DFT results

Within PBE, Ni<sub>5</sub>Zn<sub>4</sub>Ga [P4/m] (under uniaxial strain of -3.6% in the [001] direction) is found to have a unit cell dimension a of 6.720 Å, a unit cell dimension c of 2.677 Å, a ρ of 8.581 g/cm^3, a ⟨d<sub>NN</sub>⟩ of 2.490 Å, a minimum first-shell distance around Ni of 2.473 Å and a largest Ni–ligand distance in the first coordination shell of 3.099 Å.
AuNiSb<sub>2</sub> [P-3m1] was studied in PBE, where its unit cell dimension a equals 4.209 Å, its unit cell dimension c equals 5.448 Å, its ρ equals 9.917 g/cm^3 and its ⟨d<sub>NN</sub>⟩ equals 2.687 Å.
Ag<sub>2</sub>InScO<sub>4</sub> [P-3m1] ((0001)-plane biaxial strain: -1%) was studied in PBEsol, where its unit cell dimension a equals 3.198 Å, its unit cell dimension c equals 12.50 Å, its ρ equals 6.592 g/cm^3, its ⟨d<sub>NN</sub>⟩ equals 2.078 Å, its minimum first-shell distance around Ag equals 2.055 Å and its largest Ag–ligand distance in the first coordination shell equals 2.070 Å.
CdHgSe<sub>2</sub> [P3m1] ((0001)-plane biaxial strain: -1%) was studied in r²SCAN, where its unit cell dimension a equals 4.319 Å, its unit cell dimension c equals 7.180 Å, its ρ equals 6.741 g/cm^3, its ⟨d<sub>NN</sub>⟩ equals 2.657 Å, its minimum first-shell distance around Se equals 2.649 Å and its largest Se–ligand distance in the first coordination shell equals 2.675 Å.
GeSb<sub>2</sub>SeTe<sub>3</sub> [Cm] ((010)-plane biaxial strain: -2%) was studied in rev-vdW-DF2, where its unit cell dimension a equals 26.74 Å, its b lattice parameter equals 4.267 Å, its unit cell dimension c equals 7.150 Å, its ρ equals 6.354 g/cm^3, its ⟨d<sub>NN</sub>⟩ equals 2.888 Å and its minimum first-shell distance around Te equals 2.833 Å.
Within PBE, Mg3Cd3Zn2S8 [C2/m] is found to have a unit cell dimension a of 24.65 Å, a b lattice parameter of 3.741 Å, a unit cell dimension c of 6.508 Å, a ρ of 4.431 g/cm^3, a ⟨d<sub>NN</sub>⟩ of 2.610 Å and a cell angle beta (conventional cell) of 95.12 °.
Within PBE, Sr<sub>3</sub>NbRu<sub>2</sub>O<sub>9</sub> [Cmmm] ((001)-plane biaxial strain: -2%) is found to have a unit cell dimension a of 5.535 Å, a b lattice parameter of 16.63 Å, a unit cell dimension c of 4.063 Å, a ρ of 6.235 g/cm^3, a ⟨d<sub>NN</sub>⟩ of 2.116 Å and a minimum first-shell distance around O of 1.942 Å.
Within r²SCAN, Cd<sub>2</sub>STe [Cm] is found to have a unit cell dimension a of 28.81 Å, a b lattice parameter of 4.400 Å, a unit cell dimension c of 7.603 Å, a ρ of 5.318 g/cm^3, a ⟨d<sub>NN</sub>⟩ of 2.621 Å and a cell angle beta (conventional cell) of 94.76 °.
Within PBEsol, Lu<sub>2</sub>CoIn<sub>3</sub> [P6<sub>3</sub>/mmc] (spin polarisation off) is found to have a unit cell dimension a of 5.748 Å, a unit cell dimension c of 8.646 Å, a ρ of 10.11 g/cm^3 and a ⟨d<sub>NN</sub>⟩ of 2.851 Å.
Pb<sub>2</sub>HfTiO<sub>6</sub> [Pmm2] was studied in PBE, where its unit cell dimension a equals 4.054 Å, its b lattice parameter equals 8.011 Å, its unit cell dimension c equals 4.288 Å, its ρ equals 8.785 g/cm^3, its ⟨d<sub>NN</sub>⟩ equals 2.054 Å and its d<sub>min</sub>(Pb–any atom) equals 2.504 Å.
Within r²SCAN, MnP-type nickel monosilicide is found to have a unit cell dimension a of 5.130 Å, a b lattice parameter of 3.329 Å, a unit cell dimension c of 5.573 Å, a ρ of 6.057 g/cm^3, a ⟨d<sub>NN</sub>⟩ of 2.264 Å and a minimum first-shell distance around Si of 2.264 Å. Experiment gives it a = 5.173, b = 3.338, c = 5.605 Å (diffraction, on the paper's own axes) and a density of 5.99 g/cm³.
Within PBEsol, LaAgW2O8 [C2/m] is found to have a unit cell dimension a of 10.30 Å, a b lattice parameter of 11.13 Å, a unit cell dimension c of 7.336 Å, a ρ of 7.545 g/cm^3, a ⟨d<sub>NN</sub>⟩ of 1.925 Å and a cell angle beta (conventional cell) of 129.0 °.
GeSiCSn [P3m1] was studied in PBE, where its unit cell dimension a equals 3.352 Å, its unit cell dimension c equals 15.14 Å, its ρ equals 5.216 g/cm^3 and its ⟨d<sub>NN</sub>⟩ equals 2.222 Å.
CdZnSe<sub>2</sub> [R3m] ((0001)-plane biaxial strain: -1%) was studied in LDA, where its unit cell dimension a equals 4.048 Å, its unit cell dimension c equals 20.40 Å, its ρ equals 5.776 g/cm^3, its ⟨d<sub>NN</sub>⟩ equals 2.457 Å, its minimum first-shell distance around Cd equals 2.566 Å and its largest Cd–ligand distance in the first coordination shell equals 2.593 Å.
Ga2PAs [Cm] was studied in PBEsol, where its unit cell dimension a equals 13.18 Å, its b lattice parameter equals 3.915 Å, its unit cell dimension c equals 11.13 Å, its ρ equals 4.727 g/cm^3, its ⟨d<sub>NN</sub>⟩ equals 2.360 Å and its cell angle beta (conventional cell) equals 115.8 °.
Within PBE, KLiPbN2 [P-4m2] is found to have a unit cell dimension a of 3.875 Å, a unit cell dimension c of 6.410 Å, a ρ of 4.851 g/cm^3 and a ⟨d<sub>NN</sub>⟩ of 2.359 Å.
SiGe [I-4m2] was studied in PBEsol, where its unit cell dimension a equals 3.923 Å, its unit cell dimension c equals 16.61 Å, its ρ equals 3.925 g/cm^3, its ⟨d<sub>NN</sub>⟩ equals 2.391 Å, its minimum first-shell distance around Si equals 2.371 Å and its largest Si–ligand distance in the first coordination shell equals 2.399 Å.
Within PBEsol, Ru<sub>2</sub>NiAl<sub>3</sub> [Cmmm] ((001)-plane biaxial strain: -1.5%) is found to have a unit cell dimension a of 4.038 Å, a b lattice parameter of 12.15 Å, a unit cell dimension c of 3.053 Å, a ρ of 7.578 g/cm^3, a ⟨d<sub>NN</sub>⟩ of 2.506 Å and a minimum first-shell distance around Ru of 2.479 Å.
Within PBE, CaGa5 [F-43m] is found to have a unit cell dimension a of 7.908 Å, a ρ of 5.221 g/cm^3 and a ⟨d<sub>NN</sub>⟩ of 2.947 Å.
Within rev-vdW-DF2, WMoS<sub>2</sub>Te<sub>2</sub> [P3m1] (under uniaxial strain of +0.8% in the [1-100] direction) is found to have a unit cell dimension a of 3.367 Å, a unit cell dimension c of 13.26 Å, a ρ of 7.679 g/cm^3, a ⟨d<sub>NN</sub>⟩ of 2.532 Å, a minimum first-shell distance around Mo of 2.435 Å and a largest Mo–ligand distance in the first coordination shell of 2.723 Å.
Within LDA, In<sub>2</sub>GaP<sub>3</sub> [Imm2] is found to have a unit cell dimension a of 4.010 Å, a b lattice parameter of 12.05 Å, a unit cell dimension c of 5.701 Å, a ρ of 4.728 g/cm^3 and a ⟨d<sub>NN</sub>⟩ of 2.401 Å.
Within PBEsol, BST50 [Fm-3m] (under uniaxial strain of -3% in the [111] direction) is found to have a unit cell dimension a of 7.845 Å, a ρ of 5.737 g/cm^3, a ⟨d<sub>NN</sub>⟩ of 2.117 Å, a minimum first-shell distance around Sr of 2.739 Å, a largest Sr–ligand distance in the first coordination shell of 2.808 Å and an average strain perpendicular to the loading direction of 0.728 %.
Within PBE, hafnium titanate [P2<sub>1</sub>/m] is found to have a unit cell dimension a of 6.085 Å, a b lattice parameter of 3.637 Å, a unit cell dimension c of 6.932 Å, a ρ of 6.770 g/cm^3, a ⟨d<sub>NN</sub>⟩ of 1.911 Å and a cell angle beta (conventional cell) of 111.8 °. Experimentally, HfTiO4 (Pbcn) has a density of 7.21 g/cm³.
Within PBE, cadmium telluride (under uniaxial strain of -3% in the [111] direction) is found to have a unit cell dimension a of 6.591 Å, a ρ of 5.574 g/cm^3, a ⟨d<sub>NN</sub>⟩ of 2.837 Å, a minimum first-shell distance around Te of 2.837 Å, a largest Te–ligand distance in the first coordination shell of 2.860 Å and an average strain perpendicular to the loading direction of 0.856 %. Experimentally, unstrained CdTe (F-43m) has a density of 5.849 g/cm³. Experimentally, unstrained CdTe (zincblende, F-43m) has a = 6.48 Å (300 K).